Computed values

Within MACE-MPA-0 (machine-learned potential), ZrCrIr6 (space group P4/mmm) is found to have a bulk modulus of 295 GPa.
As measured, TiNi2Ga (Fm-3m) has a volume of 12.71 Å³/atom (diffraction). Within PBEsol, Heusler TiNi$_{2}$Ga is found to have a volume per atom of 12.3 Å³/atom.
Mn3Ni2IrSi6 (space group C2/m) was studied in r2SCAN, where its Ni-site bond length averaged over the 14 nearest neighbours equals 2.593 Å.
Within TPSS, GaNbCN (space group P-6m2) (on the lattice of ScNbCN) is found to have a calculated band-gap energy of 0.00 eV.